Computed values

At the PBEsol level, Pb2ZrTiO6 in P4mm (+2.4% biaxial strain in the (110) plane, other dimensions held) shows a hole mass (harmonic mean over directions) of 0.564 m_e, an energy relative to the unstrained cell of 10.86 meV/atom and a mean in-plane stress, positive in tension of 5.436 GPa. Measurements on CdSe (P63mc) find a formation enthalpy of -144.8 kJ/mol. According to SevenNet-0 (machine-learned potential), CdSe in Fm-3m (started as rocksalt) (remark: doubtful: it includes the strain energy of another functional's geometry) has an energy of formation of -0.5 eV/atom. According to PBEsol, MgCo₆Si₆ in P6/mmm has a volume of 12 Å³/atom. According to RPBE, ordered CoGa₀.₅Al₀.₅ in P4/mmm ((110) biaxial strain, ε = +1%) has a volume of 12 Å³/atom. At the HSE06 level, a sheet of BiCl3 (+1.6% uniaxial strain in its plane, at right angles to a shortest lattice vector, other dimensions held) shows an electron affinity of 4.3 eV. At the PBEsol level, MgCo3O4 in P3m1 (remark: doubtful) shows a spin polarisation near the Fermi level of -72.15 %. As measured, unstrained TiO2 (P42/mnm) has a volume of 10.39 Å³/atom (300 K, diffraction). At the PET-OMAD-S (machine-learned potential) level, rutile TiO2 in P42/mnm (+2.4% uniaxial strain along [001]) shows a volume of 10 Å³/atom. In the lab, ZnP2 (phase not stated) shows a formation enthalpy of -24.3 kcal/mol (298 K). According to PBE, beta-zinc diphosphide in P2₁/c has an energy of formation of -0.3 eV/atom. At the PBEsol level, W₃MoSe₄Te₄ in Pmm2 shows a mean electron mass of 0.56 m_e. At the MACE-MPA-0 (machine-learned potential) level, Pb₂SnTiO₆ in P4mm (remark: without LO-TO splitting) shows a top optical phonon of 740 cm-1. When ZrO2 (phase not stated) is measured, the formation enthalpy is -3.8047 eV/atom (298 K). At the SCAN level, ZrO2 in P42/nmc shows an energy of formation of -3.8 eV/atom. According to HSE06, CdPbSSe in R3m has a calculated smallest direct gap of 1.430 eV. At the LAK level, titanium orthosilicate in C2 (remark: doubtful: it includes the strain energy of another functional's geometry) shows an energy of formation of -3.1 eV/atom. According to PBE+U, SnSrTi₂O₆ in P4mm (remark: doubtful) has a hole mass (harmonic mean over directions) of 0.734 m_e. At the PBE level, thallium tetrachlorozincate in P2₁ shows a volume of 32 Å³/atom. In the lab, unstrained InSb (F-43m) shows a volume of 33.85 Å³/atom (diffraction). According to PET-OMAD-S (machine-learned potential), wurtzite indium antimonide in P6₃mc ((0001) biaxial strain, ε = -2%) has a volume of 34 Å³/atom. According to MS2, Ag3BiS3 in R3c (remark: doubtful: it includes the strain energy of another functional's geometry) has an energy of formation of -0.1 eV/atom. According to PBE+D3(BJ), CdSnS₂ in R3m (ε_[11̄00] = +0.75%, uniaxial) (remark: without LO-TO splitting) has a top optical phonon of 299 cm-1. At the PBE level, K3SbS4 in Cmc21 (+2% biaxial strain in the (001) plane) shows a longest distance from S to its first shell of neighbours of 2.377 Å and a strain normal to the (001) plane of -0.810 %. At the PBE+D3 level, ordered AlAs₀.₅P₀.₅ in R3m shows a volume of 22 Å³/atom. According to PBE, lithium lead iodide in Pm3̄m has a volume of 51 Å³/atom. According to SevenNet-l3i5 (machine-learned potential), ordered Ge₀.₂₅Si₀.₇₅O₂ in Pmmm (remark: without LO-TO splitting) has a top optical phonon of 901 cm-1. According to r2SCAN, ordered Na₀.₅Li₀.₅Cl in P4/mmm ((001) biaxial strain, ε = -3%) has a calculated smallest direct gap of 6.345 eV. At the PBEsol level, ZrCuSn₂ in P4/nmm shows a density of states within about 0.2 eV of the Fermi level of 0.486 states/eV per atom. According to PBEsol, Mn₂PtCdSb₂ in Pm has a calculated band gap of 0.0 eV. At the PBE level, WTeO₆ in P4/mmm (remark: doubtful) shows a density of states within about 0.2 eV of the Fermi level of 0.086 states/eV per atom. At the PET-MAD-S 1.6 (machine-learned potential) level, SiTi in Fm3̄m ((001) biaxial strain, ε = -1%) (remark: without LO-TO splitting) shows a top optical phonon of 440 cm-1. At the r2SCAN+D3(BJ) level, Hf₂ZrSe₄Te₂ in P3m1 shows an energy of formation of -1.4 eV/atom. At the WC level, Co₂CuAl in P4/mmm shows a net moment of 0.3 μB/atom. According to PBE0@PBE, Cs₂Ca₂Cl₅Br in Cmmm has a calculated smallest direct gap of 7.205 eV. According to PBE+D3(BJ), ordered Zr₀.₅Ti₀.₅Se₂ in P2/m (+1% biaxial strain parallel to (100), zero out-of-plane strain) has a mean distance to the nearest neighbour of 2.594 Å, a shortest distance from Se to its first shell of neighbours of 2.578 Å and a longest distance from Se to its first shell of neighbours of 2.672 Å. At the PBEsol level, YAlN₂ in P3m1 (-2.4% biaxial strain parallel to (0001), zero out-of-plane strain) shows a hole mass (harmonic mean over directions) of 1.269 m_e, an energy relative to the unstrained cell of 16.86 meV/atom and a mean in-plane stress, positive in tension of -7.900 GPa.